DFT results

compound & symmetry & method & energy of formation [eV per atom] & experiment \\
\hline
TlCuS & P4/nmm & HSE06+D3 & -0.33 & formation enthalpy -88.31 kJ/mol, or -0.3051 eV/atom (298 K, EMF of cells with a Cu+ solid electrolyte) \\
titanium dioxide-II & - & r2SCAN+rVV10 & -3.38 & TiO2 (rutile, P42/mnm): formation enthalpy -944 kJ/mol (298 K) \\